Crystal, Space group, Functional, Minimum direct band gap (evGW0) [eV], experiment
ordered CdSn₀.₅Si₀.₅P₂, "I4̄, tetragonal", evGW0 from r2SCAN, 2.04, -
SnNbO4, Cm, evGW0 from r2SCAN, 2.98, -
beta-TaON, "P2₁/c, monoclinic", evGW0 from r2SCAN, 3.36, "smallest direct gap 2.67 eV (powder, optical)"
LiNbO3-type ZnSnO₃, "R3c, rhombohedral", evGW0 from r2SCAN, 3.84, band gap 3.4 eV
ordered LiMg₀.₅Cd₀.₅P, "P4̄m2, tetragonal", evGW0 from r2SCAN, 2.63, -
cadmium beryllium telluride (Cd₃BeTe₄), "P4̄3m, cubic", evGW0 from r2SCAN, 2.48, -
K2NiF4-type Sr₂HfO₄, -, evGW0 from r2SCAN, 6.39, -
calcium tin oxide (Ca₂SnO₄), "Pbam, orthorhombic", evGW0 from r2SCAN, 5.46, band gap 5.05 eV
Mg₂Ge₃O₈, "C2/m, monoclinic", evGW0 from r2SCAN, 6.92, -
Tl₃AsSe₃, "R3m, rhombohedral", evGW0 from r2SCAN, 1.40, band gap 1.3 eV
Al2SiTe, I-42d, evGW0 from r2SCAN, 1.91, -
SrIn₂Te₂Se₂, "Cccm, orthorhombic", evGW0 from r2SCAN, 3.05, -
BaGe₂P₂, "P4₂mc, tetragonal", evGW0 from r2SCAN, 1.45, -
barium hafnium oxide (Ba₃Hf₂O₇), "I4/mmm, tetragonal", evGW0 from r2SCAN, 6.02, -
ordered Cd₀.₇₅Zn₀.₂₅S, "P4̄3m, cubic", evGW0 from r2SCAN, 2.76, -
(NO₂)NbF₆, "Cmmm, orthorhombic", evGW0 from r2SCAN, 9.58, -